HfCuSn (P63mc): calculated and measured properties

Lattice constant a: calculated: r2SCAN 4.446 Å | measured: 4.437 Å (polycrystal, powder X-ray diffraction)
Lattice constant c: calculated: r2SCAN 6.431 Å | measured: 6.387 Å (polycrystal, powder X-ray diffraction)